Calculations on hexagonal titanium molybdenum indium carbide (TiMoInC) [P6_3mc] with PET-OMat-S (machine-learned potential) yield an isotropic shear modulus μ (Hill approximation) of 84.44 GPa, an E_VRH of 210.6 GPa, an elastic stiffness c11 of 241.3 GPa, an elastic stiffness c12 of 71.56 GPa, an elastic stiffness c13 of 95.74 GPa and an elastic stiffness c33 of 242.8 GPa. With DFT-PBEsol, we obtain for monoclinic intermetallic Ta2CrMn2Re [C2/m] a N(E) within ~0.2 eV of EF of 1.292 states/eV per atom, a spin polarization near the Fermi level of 1.04 %, an isotropic shear modulus μ (Hill approximation) of 89.78 GPa, an E_VRH of 241.8 GPa, a largest on-site spin moment of 0.982 Bohr magnetons and a ν_VRH of 0.347. With hybrid DFT (HSE06), we obtain for tetragonal intermetallic Rh2Fe3 [I4/mmm] a mean atomic volume of 13.3 Å³/atom. With N12, we obtain for tetragonal MoGeP [P4/nmm] a mean atomic volume of 14.4 Å³/atom. Calculations on orthorhombic In2BaSe2Te2 [Cccm] with vdW-DF3-opt1 yield a calculated band gap of 1.32 eV. Calculations on monoclinic AuAg2Pt3Ca3Sr3 [C2] with SevenNet-0 (machine-learned potential) yield an isotropic shear modulus μ (Hill approximation) of 17.01 GPa, an E_VRH of 45.55 GPa, a largest normal-mode wavenumber at the simulation cell's Brillouin-zone center of 163.6 1/cm, a mixing enthalpy with respect to Amm2 SrCaPtAu and Amm2 SrCaPtAg of -1.437 meV/atom, a ν_VRH of 0.339 and a speed of sound (longitudinal, polycrystalline) of 3.128 km/s. With DFT (r2SCAN), we obtain for tetragonal CdCu2SiSe4 [I-42m] an orientationally averaged effective hole mass (harmonic average) of 0.332 mₑ. With DFT (r2SCAN), we obtain for hexagonal cadmium zinc oxide (CdZn2O3) [P6_3mc] a wavenumber of the lowest-lying optical phonon at the Brillouin zone centre (negative if imaginary) of 27.27 1/cm, a mean phonon thermal conductivity κph at a temperature of 300 K of 12.03 W/m·K, a κL (⊥ c, 300 K) of 14.32 W/m·K, a lattice thermal conductivity κL along c at 300 K of 7.441 W/m·K and an isotropic average of the lattice thermal conductivity tensor at 300 K in the absence of isotopic disorder of 12.71 W/m·K. With HSE12s, we obtain for cubic intermetallic W3In [Pm-3n] a N(E) within ~0.2 eV of EF of 0.358 states/eV per atom, an isotropic shear modulus μ (Hill approximation) of 122.4 GPa, an E_VRH of 318.2 GPa, an elastic stiffness c11 of 521.2 GPa, an elastic stiffness c12 of 138.0 GPa and an elastic stiffness c44 of 89.91 GPa. Calculations on rhombohedral potassium yttrium indium iodide (KYIn2I6) [R3] with DFT-PBEsol yield a mean clamped-ion dielectric constant of 4.763 and a static refractive index n(0) averaged over directions of 2.182. Calculations on Ti6PdPt [Pm-3] with HISS yield a N(E) within ~0.4 eV of EF of 0.766 states/eV per atom, an isotropic shear modulus μ (Hill approximation) of 45.07 GPa, an E_VRH of 124.2 GPa, a mixing enthalpy with respect to Pm-3n Ti3Pt and Pm-3n Ti3Pd of 0.975 meV/atom, a ν_VRH of 0.378 and a speed of sound (longitudinal, polycrystalline) of 5.445 km/s. With PET-MAD-S 1.6 (machine-learned potential), we obtain for SrGeF6 [Fm-3m] a formation energy per atom of -3.32 eV per atom. With DFT-PBEsol, we obtain for orthorhombic MoSi2C3 [Imm2] a K0 of 216 GPa. With DFT-PBEsol, we obtain for hexagonal cadmium oxide (CdO) [P6_3/m] a mean atomic volume of 19.4 Å³/atom. Experiment gives CdO (Fm-3m) a volume of 12.94 Å³/atom (diffraction). With EAM (force field), we obtain for rhombohedral intermetallic PtAl4 [R-3m] (remark: doubtful: it relaxed to a cell whose proportions differ from the given one's by over 8%) a mean atomic volume of 15.8 Å³/atom. With HISS, we obtain for tetragonal Ag2MgSiSe4 [I-4] an elastic stiffness c13 of 46.08 GPa, an elastic stiffness c33 of 65.50 GPa, an elastic stiffness c44 of 22.09 GPa, a ν_VRH of 0.357, a speed of sound (longitudinal, polycrystalline) of 3.945 km/s and a transverse acoustic velocity vT in polycrystalline form of 1.859 km/s. Calculations on triclinic TlScLi2S2Se2 [P1] with hybrid DFT (HSE06) yield a calculated band gap of 2.52 eV. With HLE17, we obtain for tetragonal Al2Se2Te [I4_1md] (uniaxial strain ε = -4.5% along [100]) a calculated band gap of 2.95 eV. Calculations on tetragonal Rh2BaGeAs [I4mm] (+3% biaxial strain parallel to (001)) with DFT (r2SCAN) yield a mean atomic volume of 22.1 Å³/atom. With DD-RSH-CAM, we obtain for trigonal SbNO [P3_2] a calculated band gap of 2.90 eV. Calculations on orthorhombic gallium aluminum phosphide (GaAl2P3) [Immm] (in the GaAl2As3 lattice) with hybrid DFT (HSE06) yield a calculated band gap of 0.00 eV. Calculations on trigonal Al3InP3N [P3m1] with MACE-MPA-0 (machine-learned potential) yield a formation energy per atom of -0.48 eV per atom. Calculations on tetragonal cesium sodium palladium hydride (CsNaPdH2) [I4mm] (+0.75% biaxial strain parallel to (001)) with r2SCAN+D3(BJ)-ATM yield a wavenumber of the lowest-lying optical phonon at the Brillouin zone centre (negative if imaginary) of -32.63 1/cm. Calculations on NbMoSe3Te [P3m1] (-2% biaxial strain in the (0001) plane) with rVV10 (remark: without LO-TO splitting) yield a top zone-centre optical mode of 294 1/cm.